At the r2SCAN meta-GGA level, the Zr_Ti defect in intermetallic TiNi2ZnAl4 (space group I4/mmm) (1 out of 4) shows an electronic DOS in a window of about ±0.4 eV centered on the Fermi energy of 0.401 states/eV per atom. According to r2SCAN meta-GGA, the neutral V_Sb defect in Ni2SnSb (nickel tin antimonide) (space group P-6m2) (32-atom supercell, referenced to the pure elements) has a formation energy E_f of 2.74 eV. According to PBEsol+DMFT, TaMnFe2Co4As4 (space group Pm) has a calculated band gap of 0.00 eV. According to rSCAN, the (100) facet of ordered In0.5Al0.5As0.5Sb0.5 (space group Pmn2_1) (film thickness 19.5 Å) (remark: doubtful: it includes the strain energy of another functional's geometry) has a surface energy of 0.53 J m-2. At the r2SCAN meta-GGA level, the neutral V_In defect (next to 6 In and 8 Pd) in intermetallic HfPd5In4 (space group P4/mmm) (40-atom simulation cell) shows an average outward breathing displacement of the defect's nearest neighbours of -0.005 Å and a largest displacement of a host atom of 0.245 Å. At the HSE06 hybrid DFT level, a (11-20) film of Mg2YAs2 (magnesium yttrium arsenide) (thickness t ≈ 11 Å (ordered-cell indices), In substitution at the outermost Mg sites) shows a calculated band gap of 0.00 eV. At the optPBE-vdW level, neutral antisite vanadium on the Fe sublattice in intermetallic Ta2VFe3 (space group R-3m) (24-atom simulation cell) shows an electronic DOS in a window of about ±0.4 eV centered on the Fermi energy of 1.245 states/eV per atom, a spin polarisation in the vicinity of the Fermi level of -7.50 %, a total spin moment per cell of 11.25 Bohr magnetons and a largest atomic spin magnetic moment of 1.172 Bohr magnetons. At the DFT (PBEsol) level, the neutral Pt_Sc defect in intermetallic Sc2CrPt9 (space group P4/mmm) (24-atom supercell, referenced to the pure elements) shows a formation energy E_f of 4.29 eV. According to DFT (PBEsol), intermetallic BaPtZn (space group P6_3/mmc) has an electronic DOS in a window of about ±0.4 eV centered on the Fermi energy of 0.439 states/eV per atom. At the HSE06+D3(BJ) level, the Sc_Ga defect (site 2 of 2) in 3R-gallium(II) selenide (1 out of 14) shows a calculated largest eigenvalue gap in the neighborhood of the Fermi level of 1.765 eV and a calculated energy gap between occupied and unoccupied states of 1.765 eV. As measured, undoped GaSe (R3m) has a band gap of 2.0 eV. According to r2SCAN meta-GGA, the (100) surface of Y2MnAsO8 (space group I-4m2) (10.6 Å film) has an E_vac − E_VBM of 6.39 eV. At the PET-OMAD-S (machine-learned potential) level, intermetallic Mg2Au2Ag3 (space group C2/m) (remark: without LO-TO splitting) shows an ω_max(Γ) of 257 1/cm. According to r2SCAN meta-GGA, a neutral B-on-Be antisite (11-fold site) in Be4B (space group P4/nmm) (40-atom cell) has an electronic DOS in a window of about ±0.4 eV centered on the Fermi energy of 0.091 states/eV per atom. According to M06-SX, AgCu2PS4 (space group Pmn2_1) has a calculated largest eigenvalue gap in the neighborhood of the Fermi level of 2.736 eV and a calculated energy gap between occupied and unoccupied states of 2.736 eV. According to DFT (PBEsol), the neutral V_Ta defect in HfTaB4 (hafnium tantalum boride) (space group P6/mmm) (54-atom supercell, referenced to the pure elements) has a formation energy E_f of 1.84 eV. At the DFT (PBEsol) level, the (100) facet of intermetallic Y8Al (space group I4/mmm) (film thickness 10.4 Å) shows a surface energy of 1.15 J m-2.